Computed values

With DFT (r2SCAN), we obtain for RuRh$_2$Al$_3$ in P4/mmm, #123 a lattice constant a of 2.981 Å, a lattice constant c of 8.917 Å, a density of 8.127 g/cm³ and a mean distance to the nearest neighbour of 2.561 Å.
With hybrid DFT (HSE06), we obtain for LiCd$_2$GaS$_4$ in I$\bar{4}$2m, #121 (-1.5% equibiaxial strain in (001)) a lattice constant a of 5.667 Å, a lattice constant c of 11.23 Å, a density of 3.956 g/cm³, a mean distance to the nearest neighbour of 2.370 Å, a longest distance from S to its first shell of neighbours of 2.530 Å and a strain normal to the (001) plane of 1.931 %.
Calculations on Pb$_2$GeSn in Pmm2, #25 with DFT (r2SCAN) yield a lattice constant a of 4.579 Å, a lattice constant b of 4.608 Å, a lattice constant c of 13.37 Å, a density of 7.132 g/cm³, a mean distance to the nearest neighbour of 2.786 Å and a shortest distance from Sn to its first shell of neighbours of 2.724 Å.
Calculations on NiPt$_5$Cu$_4$Ga$_2$ in C2/m, #12 (under 8 GPa) with DFT (r2SCAN) yield a lattice constant a of 7.798 Å, a lattice constant b of 6.895 Å, a lattice constant c of 6.093 Å, a density of 15.27 g/cm³, a mean distance to the nearest neighbour of 2.566 Å and a shortest distance from Ni to its first shell of neighbours of 2.592 Å.
Calculations on BiSbGeO5 in Cm (+2.4% uniaxial strain along [001]) with DFT (r2SCAN) yield a lattice constant a of 5.395 Å, a lattice constant b of 15.79 Å, a lattice constant c of 5.559 Å, a density of 6.779 g/cm³, a mean distance to the nearest neighbour of 1.903 Å and a shortest distance from Ge to its first shell of neighbours of 1.732 Å.
Calculations on Al$_4$Se$_3$S$_3$ in Cm, #8 (+1% [001] uniaxial strain) with r2SCAN+D3(BJ) yield a lattice constant a of 19.34 Å, a lattice constant b of 3.644 Å, a lattice constant c of 6.368 Å, a density of 3.446 g/cm³, a mean distance to the nearest neighbour of 2.323 Å and a shortest distance from S to its first shell of neighbours of 2.200 Å.
Calculations on BaBiPO6 in P312 with DFT (r2SCAN) yield a lattice constant a of 5.150 Å, a lattice constant c of 5.731 Å, a density of 5.970 g/cm³ and a mean distance to the nearest neighbour of 1.881 Å.
With DFT (r2SCAN), we obtain for chalcopyrite CuBS$_2$ (+0.5% [110] uniaxial strain) a lattice constant a of 5.000 Å, a lattice constant c of 9.019 Å, a density of 4.079 g/cm³, a mean distance to the nearest neighbour of 2.027 Å, a shortest distance from S to its first shell of neighbours of 1.948 Å and a longest distance from S to its first shell of neighbours of 1.951 Å. When unstrained CuBS2 (I-42d) is measured, a = 5.044, c = 8.947 Å (powder X-ray diffraction).
With DFT (r2SCAN), we obtain for SrNiAuZn2 in Cmcm a lattice constant a of 6.130 Å, a lattice constant b of 10.51 Å, a lattice constant c of 6.006 Å, a density of 8.136 g/cm³ and a mean distance to the nearest neighbour of 2.612 Å.
With DFT (r2SCAN), we obtain for Sc$_3$GaAlN$_5$ in R3m, #160 (-1.5% [0001] uniaxial strain) a lattice constant a of 3.324 Å, a lattice constant c of 40.48 Å, a density of 3.880 g/cm³, a mean distance to the nearest neighbour of 1.994 Å, a shortest distance from N to its first shell of neighbours of 1.872 Å and a longest distance from N to its first shell of neighbours of 2.101 Å.
With hybrid DFT (HSE06), we obtain for ZrSi$_2$C$_3$ in Pmm2, #25 a lattice constant a of 3.217 Å, a lattice constant b of 9.790 Å, a lattice constant c of 4.634 Å, a density of 4.174 g/cm³ and a mean distance to the nearest neighbour of 1.945 Å.
Calculations on Ti3Co in Immm with DFT (r2SCAN) yield a lattice constant a of 3.068 Å, a lattice constant b of 4.367 Å, a lattice constant c of 8.822 Å, a density of 5.690 g/cm³, a mean distance to the nearest neighbour of 2.559 Å and a shortest distance from Ti to its first shell of neighbours of 2.522 Å.